Computed values

| compound | space group | system | experimental value | method | remark | result |
|---|---|---|---|---|---|---|
| GeCl | R-3m | (0001) surface | - | DFT-r2SCAN | - | IP 6.35 eV |
| Mg1 Ni4 O8 | R3m | - | - | r²SCAN+U | - | average volume per atom 10.2 A^3/atom |
| As3 Ho4 S1 | I4/mmm | - | - | phonons alone in r²SCAN, at 300 K | - | r2SCAN electron mean free path at 300 K, including any spin-orbit correction 14.9 nm; phonon-limited electrical resistivity at 300 K (r2SCAN, including any spin-orbit correction) 18.15 μΩ cm |
| Nd6 Zn5 | I4/mmm | - | - | DFT-r2SCAN | 4f moments left out; the magnetic order is undecided | site magnetic moment (max.) 0.13 μ_B; volume magnetization μ0M 0.03 T; modulus of the electron spin polarization P(EF) 3 %; energy advantage of parallel spin alignment over the best alternative arrangement 2 meV per magnetic atom |
| Cl6 Nb1 Tl1 | C2/c | - | - | r²SCAN+rVV10 | - | enthalpy of formation -1.53 eV per atom |
| C1 Se1 Ti3 | Cmcm | - | - | DFT-r2SCAN | - | rigidity modulus 91 GPa; Young's modulus E 227 GPa |
| CaTcO3 | Pnma | - | volume 11.53 Å³/atom (4 K, diffraction) | DFT-r2SCAN | - | average volume per atom 11.6 A^3/atom |
| Al2 Cd9 La1 | I4₁/amd | - | - | DFT-r2SCAN | - | average volume per atom 21.9 A^3/atom |
| Al1 Cr3 Mg2 S8 | R3̄m | temperature: 300 | - | Boltzmann equation in PET-OMat, on a structure that the potential relaxed and DFT didn't | - | mean frequency-normalised phonon linewidth at 300 K from MLIP-based Boltzmann transport 0.77 %; relative coherence contribution to the lattice thermal conductivity at 300 K (BTE, machine-learned potential) 3.00 %; relative weight of the four-phonon channel in the scattering of phonons that carry heat, from MLIP-based Boltzmann transport at 300 K 4.9 %; phonon mean-free-path at a normalised accumulated thermal conductivity of 0.5 at 300 K (Peierls–Boltzmann equation, ML interatomic potential) 102.8 nm |
| stannite Cu2ZnSiTe4 | I-42m | temperature: 300 | - | Boltzmann equation in the hybrid HSE06 | - | average κL at 300 K (HSE06, BTE) 7.23 W m-1 K-1; κL along the lowest-κ direction at 300 K (HSE06, BTE) 6.10 W m-1 K-1; lattice thermal conductivity anisotropy ratio κ_max/κ_min at 300 K (BTE, HSE06) 1.28; average phonon linewidth-to-frequency ratio at 300 K from the Boltzmann transport equation with HSE06 1.09 % |
| B2 CoGa | Pm3̄m | - | - | Meep, on r²SCAN | - | WGP ER (λ = 193 nm) 28.3 dB; transmission of the wire grid at 193 nm 36 % |
| Sr2CdO2I2 | C2/m | - | - | HSEsol | - | average volume per atom 25.1 A^3/atom |